compound & symmetry & case & functional & remark & highest Γ-point phonon frequency [1/cm] & observed \\
\hline
InS$_2$Sc & P$\bar{3}$m1 & - & GGA-PBEsol & without LO-TO splitting & 314 & - \\
CaSb$_2$Zn & I4/mmm & - & PET-OMAD-S (machine-learned potential) & without LO-TO splitting & 196 & - \\
As$_2$Ga$_6$InN$_5$ & R3m & - & MACE-MPA-0 (machine-learned potential) & without LO-TO splitting & 660 & - \\
Rb2Sc2Sb2S & I4/mmm & - & PET-MAD-S 1.6 (machine-learned potential) & without LO-TO splitting & 376 & - \\
Al$_2$As$_2$Ca & R$\bar{3}$m & - & GGA-PBEsol & without LO-TO splitting & 421 & - \\
Ni$_5$PdPt$_6$ & Immm & - & EAM (force field) & without LO-TO splitting & 238 & - \\
AgAuCs$_2$S$_2$ & P$\bar{6}$m2 & - & LDA+SOC & without LO-TO splitting & 236 & - \\
FePu$_2$ & P$\bar{6}$2m & - & PET-OMat-S (machine-learned potential) & without LO-TO splitting & 101 & - \\
CCuNTe & P6$_3$mc & - & LDA & without LO-TO splitting & 2157 & - \\
B$_2$KO$_6$Sb & R$\bar{3}$ & - & SevenNet-0 (machine-learned potential) & without LO-TO splitting & 1159 & - \\
AuRuSr$_2$Zn$_6$ & C2/m & - & PET-MAD-S 1.6 (machine-learned potential) & doubtful; without LO-TO splitting & 309 & - \\
Cs$_2$O$_3$Se & P321 & - & PET-OMAD-S (machine-learned potential) & without LO-TO splitting & 790 & - \\
N$_2$O$_5$Ti$_4$ & I4cm & in the unit cell of Zr$_4$N$_2$O$_5$ & HSE06 & without LO-TO splitting & 803 & - \\
TaMoMn & Imma & - & SevenNet-l3i5 (machine-learned potential) & without LO-TO splitting & 323 & - \\
CaIrLaPt & Amm2 & - & PET-OMat-S (machine-learned potential) & without LO-TO splitting & 181 & - \\
C$_5$H$_9$NO$_3$S & P1 & under 3 GPa pressure & PET-OMat-S+D3(BJ) (machine-learned potential) & without LO-TO splitting & 3322 & C5H9NO3S (P1) at ambient pressure: highest zone-centre phonon = 3390 cm⁻¹ (FTIR) \\